DFT results

| Crystal | Space group | Functional | Computed band gap [eV] | experimental value |
|---|---|---|---|---|
| RbAsO2 | I-4 | HSE06 | 4.62 | - |
| TeI | R-3m | optB86b-vdW | 0.14 | TeI (P-1): band gap = 1.1 eV (300 K, thermal activation) |